DFT results

WAlCN (space group P3m1) by DFT (PBEsol) → energy of formation -0.25 eV/atom
magnesium zinc oxide (MgZn2O3) (space group I-4m2) by DFT (PBEsol) → lattice constant a 3.239 Å, lattice constant c 13.51 Å, density 4.759 g/cm³, mean distance to the nearest neighbour 1.970 Å, shortest distance from O to its first shell of neighbours 1.966 Å, longest distance from O to its first shell of neighbours 1.977 Å
B2 LuAu (space group Pm-3m) by r2SCAN meta-GGA → phonon-limited resistivity at 300 K 18.0 μΩ cm
rock-salt sodium fluoride (space group Fm-3m) by DFT (PBEsol) → bulk modulus 49 GPa; vs lab value: bulk modulus = 46.7 GPa (villiaumite, isothermal, static compression)
wurtzite carborundum, at 10 GPa by SCAN → volume 9.9 Å³/atom; vs lab value: SiC (P63mc) at ambient pressure: volume = 10.34 Å³/atom (diffraction)
indium gallium aluminum nitride (InGaAl2N4) (space group P-42m) by rSCAN → calculated smallest direct gap 2.446 eV
hafnium platinum silicide (HfPtSi) (space group F-43m), +1.2% biaxial strain in the (001) plane by DFT (PBEsol) → calculated smallest direct gap 2.054 eV
MgCd3Te4 (space group Cm) by DFT (PBEsol) → energy of formation -0.49 eV/atom
Ti-Ag-Ga compound TiAgGa2 (space group P3m1) by DFT (PBEsol) → lowest optical phonon at the zone centre (negative if imaginary) 38.67 cm⁻¹
caesium silver antimony chloride double perovskite (space group Fm-3m) by PET-OMAD-S (machine-learned potential) → volume 29.6 Å³/atom; vs lab value: volume = 30.32 Å³/atom (213 K, diffraction)
L12 scandium trialuminide, on the lattice of ScGa3 by DFT (PBEsol) → electrons' mean free path at 300 K 23.49 nm
Zr3V (space group Fm-3m) by SevenNet-0 (machine-learned potential) → volume 20.7 Å³/atom